First-principles data

Measurements on SrSnO3 (Pnma) find a volume of 13.13 Å³/atom (diffraction).
Q: What does optB88-vdW give for cubic strontium stannate (No. 221)?
A: The mean atomic volume is 14.0 Å^3/atom.

Task: estimate the DFT (PBE) result for Al4SbPS3 (No. 187) (at 4 gigapascals).
Answer: mean atomic volume 20.0 Å^3/atom

Task: estimate the LAK result for GaAlAs2 (P3m1) (+1.2% biaxial strain in the (0001) plane).
Answer: mean atomic volume 24.2 Å^3/atom

Q: What does DFT (PBEsol) give for Sn2Sb2Se5 (No. 8) (biaxial ε_∥ = +2.4%, (001) plane)?
A: The mean atomic volume is 28.4 Å^3/atom.